Task: estimate the MACE-MPA-0 (machine-learned potential) result for α-Ga2O3.
Answer: volume per atom 10 A^3/atom
Experimentally, Ga2O3 (C2/m) has a volume of 10.44 Å³/atom (273 K, diffraction).